With mBEEF, we obtain for CaBiSeS in R3m a volume of 27 Å³/atom.
Calculations on WAlO4 in C2/m with DFT-PBEsol yield a volume of 10 Å³/atom. Measurements on it find a volume of 9.78 Å³/atom (diffraction).